Calculations on MoS8VW2 (Pmm2, No. 25) with GFN1-xTB (tight binding) yield a V/N of 16.7 Å^3/atom.
Calculations on CdMgSSe (P3m1, No. 156) (ε_biax = -2.4% in the (10-10) plane) with SevenNet-l3i5 (machine-learned potential) yield a V/N of 25.8 Å^3/atom.
With PBE+D2, we obtain for ordered Mg0.5Cd0.5Te (P-4m2, No. 115) a V/N of 34.0 Å^3/atom.
Calculations on cubic perovskite RbMgF3 (Pm-3m) with DFT (PBE) yield a V/N of 14.0 Å^3/atom.
With DFT (PBE), we obtain for NdNi2GaAl2 (Cmcm) a V/N of 16.7 Å^3/atom.
With PBE+D3, we obtain for Cl6CuK2La (Fm-3m, No. 225) (pressurized to 2 GPa) a V/N of 27.5 Å^3/atom.
Calculations on AgCuHg (Imma, No. 74) with PW91 yield a V/N of 17.3 Å^3/atom.
With PBEsol+U, we obtain for ordered Cd0.5Zn0.5O (P3m1, No. 156) (ε_biax = +0.75% in the (10-10) plane) a V/N of 13.9 Å^3/atom.
With r2SCAN meta-GGA, we obtain for ordered In0.75Al0.25N (P3m1, No. 156) a V/N of 14.3 Å^3/atom.
With MACE-MPA-0 (machine-learned potential), we obtain for AlAsGaSb (Pmm2, No. 25) a V/N of 26.5 Å^3/atom.
Calculations on HgO4S (F-43m, No. 216) with MACE-MPA-0+D3(BJ) (machine-learned potential) yield a V/N of 26.0 Å^3/atom. In experiments on HgO4S (Pmn21), the volume is 12.59 Å³/atom (diffraction).
Calculations on O6SnSr2Ti (Amm2, No. 38) with MACE-MPA-0 (machine-learned potential) yield a V/N of 13.2 Å^3/atom.